Computed values

CuAu-type Ga0.5In0.5P
functional: GFN1-xTB (tight binding)
V/N: 24.1 Å³ per atom

Ag2PbPAs [P4mm]
functional: PET-OMAD-S (machine-learned potential)
V/N: 23.4 Å³ per atom

ordered In0.5Al0.5N [P3m1], ε_[0001] = -4.5%, uniaxial
functional: WC
V/N: 12.7 Å³ per atom

TiVHg [I4mm]
functional: PET-OMat-S (machine-learned potential)
V/N: 17.2 Å³ per atom

ordered Ta5Ge1.5Si1.5 [Fmm2], ε_[100] = +0.8%, uniaxial
functional: DFT-PBE
V/N: 16.5 Å³ per atom

AuPSSe [R3m], at 3 gigapascals
functional: DFT-PBEsol
V/N: 19.8 Å³ per atom

NiAl5 [Immm], at 1.5 GPa
functional: DFT-r2SCAN
V/N: 14.9 Å³ per atom

Sc2AlIn3N6 [P1], (010) in-plane biaxial strain of +1.5%
functional: CHGNet 0.3.0 (machine-learned potential)
V/N: 14.8 Å³ per atom

TaMo5 [P2/m], ε_[010] = +3%, uniaxial
functional: EAM (force field)
V/N: 16.1 Å³ per atom

BaCaRu2O6 [I-42m]
functional: DFT-r2SCAN
V/N: 12.3 Å³ per atom

2H-SnS2
functional: PBE+D3(BJ)
V/N: 22.5 Å³ per atom

CaPb2Zr3O9 [Amm2]
functional: MACE-MPA-0 (machine-learned potential)
V/N: 15.1 Å³ per atom

PbNbO3 [Pm-3m]
functional: PET-OMAD-S (machine-learned potential)
V/N: 13.2 Å³ per atom

rhombohedral KNbO3, ε_[0001] = +1%, uniaxial
functional: PET-MAD-S 1.6 (machine-learned potential)
V/N: 13.2 Å³ per atom
measured: unstrained KNbO3 (P4mm): volume = 12.98 Å³/atom (diffraction)

HfGe4SiN8 [R3m], (10-10) in-plane biaxial strain of +0.8%
functional: DFT-PBEsol
V/N: 10.4 Å³ per atom

ε-TaN [P-62m], (0001) in-plane biaxial strain of +2%
functional: DFT-PBEsol
V/N: 11.6 Å³ per atom
measured: unstrained TaN (P-62m): volume = 11.34 Å³/atom (diffraction)

CO2 phase V
functional: PET-MAD-S 1.6+D3(BJ) (machine-learned potential)
V/N: 7.5 Å³ per atom
measured: CO2 (Pa-3): volume = 14.82 Å³/atom (150 K, diffraction)

Mn2PtPd [Pmmm]
functional: DFT-PBE
remark: not the ground state
V/N: 15.2 Å³ per atom

Pb3Hg3S2Se4 [P4mm]
functional: DFT-PBE
V/N: 26.5 Å³ per atom

V4Nb2N3 [C2/m]
functional: MACE-MPA-0 (machine-learned potential)
V/N: 11.7 Å³ per atom

Tb2FeIr5B2 [P4/mbm]
functional: DFT-PBE
V/N: 14.6 Å³ per atom

MnWSb2 [P-3m1], at 1.5 GPa
functional: DFT-PBE
V/N: 20.6 Å³ per atom

TaRuPtCo [Pmmm], at 7.5 GPa
functional: MACE-MPA-0 (machine-learned potential)
V/N: 14.0 Å³ per atom

Sn2ZnO3 [P4/nmm], at 2 gigapascals
functional: MACE-MPA-0+D3(BJ) (machine-learned potential)
V/N: 16.6 Å³ per atom